DFT results

Q: What does PET-OMat-S (machine-learned potential) give for 8H-ZnS?
A: The wavenumber of the lowest-lying optical phonon at the Brillouin zone centre (negative if imaginary) is 33.89 cm-1.

Q: What does GGA-PBEsol give for TiCuSi2 (P4/nmm)?
A: The density of states within about 0.2 eV of the Fermi energy is 0.476 states/eV per atom, the G$_{VRH}$ is 99.16 GPa, the VRH-averaged elastic modulus E is 242.6 GPa, the elastic stiffness c11 is 254.3 GPa, the elastic stiffness c12 is 123.5 GPa and the elastic stiffness c13 is 87.64 GPa.

Q: What does r²SCAN give for Co$_{4}$N (cobalt nitride) (Pm$\bar{3}$m, cubic) (ε = +2% along [111], all other strain components zero)?
A: The wavenumber of the lowest-lying optical phonon at the Brillouin zone centre (negative if imaginary) is 127.2 cm-1.

Q: What does GGA-PBEsol give for CdIn2S2Se2 (C2)?
A: The hole eff. mass (directional harmonic avg.) is 0.273 m0.

Q: What does GGA-PBEsol give for CsOsF$_{6}$ (cesium osmium fluoride) (R$\bar{3}$m, rhombohedral) (shear strain of +1.2% between the [1$\bar{1}$00] and [11$\bar{2}$0] directions)?
A: The theoretical bandgap energy is 1.26 eV.

Q: What does GGA-PBEsol give for the La-Y-Cu compound LaY$_{4}$Cu (P4/mmm, tetragonal)?
A: The intrinsic resistivity at 300 K is 94.5 μΩ-cm.

Experimentally, TiO2 (anatase, I41/amd) has a smallest direct gap of 3.98 eV (experiment quoted from earlier work).
Task: estimate the B3PW91 result for baddeleyite-type TiO$_{2}$ (P2$_{1}$/c, monoclinic).
Answer: theoretical E$_{g}$ (direct) 4.132 eV

As measured, Cu2ZnSnS4 (I-4) has a highest zone-centre phonon of 352 cm⁻¹ (single crystal, polarised Raman scattering).
Q: What does r²SCAN give for kesterite-type Cu$_{2}$ZnSnS$_{4}$ (remark: without LO-TO splitting)?
A: The ω$_{max}$(Γ) is 344 cm-1.

Q: What does HSE give for Li$_{3}$Ag$_{2}$AuF$_{6}$ (lithium silver gold fluoride) (C2/m, monoclinic)?
A: The m$_{e}$* is 1.25 m0.

Task: estimate the SevenNet-l3i5 (machine-learned potential) result for the Ta-Ti compound Ta$_{4}$Ti$_{3}$ (P6/mmm, hexagonal).
Answer: atomic volume 17.7 Å³ per atom

Task: estimate the GGA-PBEsol result for Y$_{2}$CoPtC (yttrium cobalt platinum carbide) (P4/mmm, tetragonal).
Answer: bulk modulus B 137 GPa

Q: What does HSE03 give for SrFe$_{2}$S$_{4}$ (strontium iron sulfide) (I4/m, tetragonal) (remark: doubtful)?
A: The hole eff. mass (directional harmonic avg.) is 1.298 m0.